First-principles data

Crystal & Space group & measured & Functional & Remark & ΔHf [eV/atom] \\
\hline
Pb2H3Br & P-3m1, No. 164 & - & HSE06 hybrid DFT & doubtful: it includes the strain energy of another functional's geometry & 0.1 \\
Mn2In3 & P4/m & - & MACE-MPA-0 (machine-learned potential) & not the ground state & 0.2 \\
PtHg5 & P-62m, No. 189 & - & DFT-LDA & doubtful: it includes the strain energy of another functional's geometry & 0.0 \\
Fe2Mn & Cmcm, No. 63 & - & DFT (PBEsol) & - & 0.0 \\
CdTeSe2 & C2/m, No. 12 & - & rev-vdW-DF2 & - & -0.2 \\
Pt3Pd2In & Fddd, No. 70 & - & r2SCAN meta-GGA & - & -0.3 \\
Cu2NiSn & P4/mmm, No. 123 & Cu2NiSn (alloy, Fm-3m): formation enthalpy -56.39 kJ/mol (298 K, tin solution drop calorimetry) & LAK & doubtful: it includes the strain energy of another functional's geometry & 0.1 \\
rutile niobium(IV) oxide & P42/mnm, No. 136 & formation enthalpy -797 kJ/mol (rutile type) & DFT-LDA & doubtful: it includes the strain energy of another functional's geometry & -2.9 \\